Simulation summary

## SiGe3O8 [C2], +1% uniaxial deformation along [010]
DFT-PBEsol results
volume: 14.8 Å³ per atom

## MoP [Fm-3m]
DFT-PBE results
volume: 15.1 Å³ per atom
expt.: MoP (P-6m2): volume = 14.35 Å³/atom (diffraction)

## 2H-WSe2
DFT (LDA) results
volume: 19.5 Å³ per atom
expt.: volume = 20.26 Å³/atom (diffraction)

## TiSiO4 [Cmmm]
PBEsol+U results
hole mass (harmonic mean over directions): 1.618 m_e

## In2CoMn [Fm-3m], at 3 gigapascals
DFT-PBE results
volume: 16.1 Å³ per atom

## GeSiN2O [P21]
DFT-PBE results
remark: doubtful
longest distance from O to its first shell of neighbours: 1.777 Å

## VF2 [P4_2/mnm]
WC+U results
magnetic moment: 1.00 μB per atom

## Sn2SiGeSe8 [Pmmm]
DFT (r2SCAN) results
calculated band gap: 0.00 eV